Simulation summary

NiO4Sb (space group Cmmm, no. 65) by r2SCAN -> volume per atom 10.4 A^3/atom
CsLu2CuTeSe3 (space group Cmcm) by HSE06 -> computed electronic band gap 1.95 eV
FeGe3Ru(112) surface (space group P-4c2, no. 116) by PET-MAD, on structures that it relaxed and DFT didn't (remark: on (112), with the saddle 0.66 eV below the gas) -> energy barrier for dissociating gaseous H2 on the surface from a machine learning force field (MLFF), with structures optimised by the same model 0.00 eV
GeS (space group P63mc, no. 186) by HSE06 -> computed electronic band gap 0.48 eV; vs measured: GeS (orthorhombic layered, Pnma): band gap 1.69 eV (80 K, optical absorption)